## BaAgAu2Zn [No. 119]
r²SCAN results
E_f: -0.46 eV per atom

## LaPd2Al [No. 166]
PET-OMat-S (machine-learned potential) results
average volume per atom: 21.1 Å³/atom

## MgAgZn2 [No. 123]
LDA+SOC results
E_f: -0.10 eV per atom

## Ge3Si2C [No. 156], +0.8% biaxial strain parallel to (11-20)
PET-OMat-S (machine-learned potential) results
average volume per atom: 18.8 Å³/atom

## Ba2Au3Ge [No. 25]
HSE06 results
theoretical energy gap: 0.00 eV

## NaFeI4 [No. 82]
r²SCAN results
remark: not the ground state
mass density: 3.531 g/cm^3
mean nearest-neighbour (NN) spacing: 2.648 Å
⟨d_NN⟩ (Na site, 4-fold coordination): 3.099 Å

## Sr2CaSbCl3 [No. 123]
PET-OMAD-S (machine-learned potential) results
E_f: -1.93 eV per atom

## SrCu2 [No. 227]
revTPSS results
DOS within ~0.2 eV of E_F: 0.668 states/eV per atom

## A15 niobium-germanium, ε_[110] = -1.5%, uniaxial
HSE06 results
average volume per atom: 16.8 Å³/atom
experiment: unstrained Nb3Ge (Pm-3n): volume = 17.25 Å³/atom (diffraction)

## Be2Zn3S4Se [No. 119], +1.2% shear, axes [100] and [001]
GW (G₀W₀@r2SCAN) results
theoretical energy gap: 4.20 eV

## Ga2In2BN5 [Imm2]
r²SCAN results
average electron effective mass: 0.14 m_0

## Rb2LiAlF6 [No. 164], -1% biaxial strain parallel to (11-20)
r²SCAN results
theoretical lowest direct bandgap: 8.243 eV